Computed values

formula, symmetry, system, theory, remark, calculated band gap [eV], experiment
orthorhombic As1 Ga2 In4 Sb5, "Pmm2, no. 25", -, DFT-HSE06, -, 0.19, -
monoclinic benzene (C6H6), "P21/c, no. 14", at 1 GPa, HSE06+D3, -, 5.21, -
tetragonal Ge4 Ir5 Ru1 Ta2, "I4/mmm, no. 139", on the lattice of Ta2Ir5RuSi4, DFT-r2SCAN, -, 0.00, -
Se2 Zr1, -, "sheet, on the lattice of ZrS2", DFT-HSE06, -, 0.82, -
trigonal RhC6N6H3, "P-31m, no. 162", -1.2% biaxial strain in the (0001) plane, TASK, -, 5.91, -
rhombohedral Al2 K1 O6 Ta1, "R-3, no. 148", -, DFT-PBEsol, -, 4.18, -
cinnabar (HgS), P3221, "+1.5% biaxial strain in the (11-20) plane, other dimensions held", DFT (LDA), -, 1.59, unstrained HgS (P3221): band gap = 2.0 eV
tetragonal Ag1 Cr1 Li1 O4, "I-4, no. 82", -, DFT-r2SCAN, -, 1.80, -
monoclinic Ag1 Au1 O2 Sn1, "C2/c, no. 15", -, DFT (LDA), doubtful: it relaxed to a cell whose proportions differ from the given one's by over 8%, 0.17, -
tetragonal Cu3 Sb1 Sn2, "P4/mmm, no. 123", -, rSCAN, -, 0.00, -
trigonal Mo3 S2 Te6 Ti1, "P3m1, no. 156", at 3 GPa, M06-SX, -, 0.00, -
hexagonal Au6 In2 Sb1 Sn1, "P-6m2, no. 187", -, SCAN, -, 0.00, -
HfZrSeO5, Pm, -1.5% uniaxial strain along [010], r2SCAN+D3(BJ), -, 0.99, -
Ba2Ca2Cd2AsPBi2, Cm, -, r2SCAN0, -, 1.65, -
trigonal Br6 Cd1 Cr1 K1, "P312, no. 149", -0.5% biaxial strain in the (0001) plane, DFT (LDA), -, 1.40, -
triclinic C6H11NO5, "P1, no. 1", +1% uniaxial strain along [010], HSE06+D3(BJ), -, 6.63, -
HgI, P63mc, at 0.5 GPa, DFT (LDA), -, 0.00, "HgI (I4/mmm): band gap = 2.37 eV (at 300 K, by optical absorption, on a single crystal)"
tetragonal Al2 Co3 Ga2 Mn1, "P4mm, no. 99", -, DFT-PBEsol, -, 0.00, -
monoclinic Ag1 Au1 K2 P2 Rb2, "Pm, no. 6", -0.75% biaxial strain in the (010) plane, DFT-r2SCAN, -, 1.28, -
orthorhombic Ge1 La1 Ni2, "Cmcm, no. 63", +0.8% biaxial strain in the (001) plane, DFT-HSE06, -, 0.00, -
monoclinic C5 Ru1 Se5, "C2/c, no. 15", at 2 GPa, M08-SO, -, 3.65, -
trigonal Cd2 Pb3 Se6 Sn1, "P-3m1, no. 164", -, vdW-DF2, -, 0.32, -
hcp Fe, P63/mmc, "+3% uniaxial strain along [1-100], other dimensions held", HSEsol, -, 0.00, "unstrained Fe (Im-3m): band gap = 0 eV (a metal, no gap)"
triclinic C6H12Bi2O8, "P-1, no. 2", -, DFT-r2SCAN, -, 2.08, -